Calculated properties

## RbBO₂ (R3̄c, rhombohedral)
HSE06 hybrid DFT results
calculated band gap E_g: 5.57 eV

## periclase (MgO), r2SCAN-optimized structure
r2SCAN0 results
calculated band gap E_g: 7.88 eV
measured: band gap = 7.8 eV (rock-salt, approximate)

## Mo₂S₃ (P2₁/m, monoclinic)
PBE0 results
calculated band gap E_g: 0.00 eV

## FeOCl (Pmmn, orthorhombic)
r2SCAN+rVV10 results
calculated band gap E_g: 1.27 eV
measured: band gap = 1.9 eV

## CoCr₂O₄ spinel
BEEF-vdW results
calculated band gap E_g: 0.92 eV
measured: band gap = 2.5 eV (single crystal, 10 K, optical conductivity onset from reflectivity)

## wurtzite-stannite Li₂CdGeS₄
LAK results
calculated band gap E_g: 3.02 eV
measured: band gap = 3.1 eV

## rutile NiF₂
AM05 results
calculated band gap E_g: 0.86 eV
measured: band gap = 9.0 eV

## antifluorite Na₂Se, geometry: r2SCAN-rVV10
evGW0 results
calculated band gap E_g: 4.49 eV

## K₂AgVS₄ (Fddd, orthorhombic), geometry: r2SCAN-rVV10
QSGW results
calculated band gap E_g: 2.85 eV

## α′-Ga₂S₃ (Cc, monoclinic)
HSE06+D3 results
calculated band gap E_g: 3.05 eV
measured: band gap = 3.4 eV

## CsSc(SeO3)2 (Pnma), on the r2SCAN structure
G0W0@HSE06 results
calculated band gap E_g: 7.55 eV
measured: optical gap = 5.2 eV (298 K, UV-vis diffuse reflectance)

## cubic Na₂S
SCAN results
calculated band gap E_g: 3.15 eV

## MnGeAs₂ (I4̄2d, tetragonal), r2SCAN-optimized structure
r2SCAN with its own U and V results
calculated band gap E_g: 1.42 eV

## Cs₂HgSn₃Se₈ (P2₁2₁2₁, orthorhombic), geometry: r2SCAN-rVV10
mTASK results
calculated band gap E_g: 2.17 eV
measured: band gap = 1.96 eV (orthorhombic)

## KV₂O₄(IO₃)₃ (Ima2, orthorhombic)
B3LYP results
calculated band gap E_g: 3.35 eV

## Cd₁₂Ge₁₇B₈O₅₈ (P4̄, tetragonal), r2SCAN-optimized structure
G0W0@r2SCAN results
calculated band gap E_g: 4.53 eV
measured: Cd12Ge17B8O58 (phase not stated): band gap = 4.27 eV (powder)

## CsTbCdSe3 (Cmcm), on the r2SCAN+rVV10 structure
B3LYP results
remark: 4f levels left out
calculated band gap E_g: 3.43 eV
measured: band gap = 2.67 eV (single crystal, (010) face)

## cotunnite-type SnCl₂
vdW-DF-cx results
calculated band gap E_g: 3.05 eV
measured: band gap = 3.9 eV (300 K, diffuse reflectance)

## RbBiGeS₄ (P2₁/c, monoclinic), geometry: r2SCAN-rVV10
PBE0 results
calculated band gap E_g: 3.25 eV
measured: RbBiGeS4 (monoclinic): band gap = 2.23 eV

## Na3MoO4Cl (P4/nmm)
AM05 results
calculated band gap E_g: 4.42 eV

## Pb₂(VO)₃(SeO₃)₅ (Pnma, orthorhombic)
B3LYP results
calculated band gap E_g: 4.07 eV
measured: Pb2(VO)3(SeO3)5 (orthorhombic): band gap = 3.14 eV

## RuSe2 (Pa-3)
r2SCAN meta-GGA results
calculated band gap E_g: 0.50 eV
measured: band gap = 0.9 eV

## Na₂ZnGe₂S₆ (Cc, monoclinic)
GGA-PBE results
remark: it relaxed far from the starting structure
calculated band gap E_g: 2.19 eV
measured: band gap = 3.25 eV

## alpha-CsCl (Pm-3m)
optB86b-vdW results
calculated band gap E_g: 5.34 eV
measured: band gap = 8.0 eV